First-principles data

AuCs in Pm-3m, -1.5% uniaxial strain along [111] | DFT-HSE06 | calculated lowest direct bandgap 1.207 eV
RuO4 in C2/c, at 6 GPa | r2SCAN+D3(BJ) | calculated lowest direct bandgap 2.415 eV
ZrSi3O8 in C2/m | HSE06@PBE | calculated lowest direct bandgap 5.213 eV
ordered PbS0.5Se0.5 in R-3m, at 0.5 GPa | HSE06@PBE | calculated lowest direct bandgap 0.551 eV [experiment: PbS0.5Se0.5 (alloy, Fm-3m) at ambient pressure: band gap = 0.33 eV (300 K)]
In2GaN3 in P3m1, +1.5% shear strain between [1-100] and [0001] | PBE0@PBE | calculated lowest direct bandgap 1.725 eV
La3Si2N3O4 in Immm | mBJ | calculated lowest direct bandgap 2.610 eV
ordered Hf0.5Zr0.5SSe, two-dimensional crystal, +3% biaxial strain in its plane | WC | calculated lowest direct bandgap 1.002 eV
HfSiC2 in P6_3mc, +1% biaxial strain in the (0001) plane | HSE06@PBE | calculated lowest direct bandgap 1.941 eV
ε-InSe | PBE+D4 | calculated lowest direct bandgap 0.271 eV [experiment: band gap = 1.31 eV (4 K, near-band-edge photoluminescence peak)]
SrPbZr2O6 in Pmm2, +1% uniaxial strain along [010] | DFT (LDA) | calculated lowest direct bandgap 3.287 eV
2H-SiC in P63mc, -0.5% uniaxial strain along [0001] | GW (G0W0@PBE) | calculated lowest direct bandgap 4.910 eV [experiment: unstrained SiC (3C, F-43m): smallest direct gap = 5.8 eV (X5v-X1c critical point transition, assigned with band calculation, reflectivity)]
WO2 in P6_3/mmc | DFT-HSE06 | calculated lowest direct bandgap 2.208 eV
B5AlN6 in P31m | HSE03 | calculated lowest direct bandgap 6.239 eV
NaAgBr2 in R-3m, on the lattice of AgNaCl2 | rSCAN | calculated lowest direct bandgap 3.308 eV
ordered In0.5Ga0.5AlO3 in R3 | HSE06@PBE | calculated lowest direct bandgap 5.072 eV
ScGaO3 in Cm | r2SCAN+D3(BJ) | calculated lowest direct bandgap 3.546 eV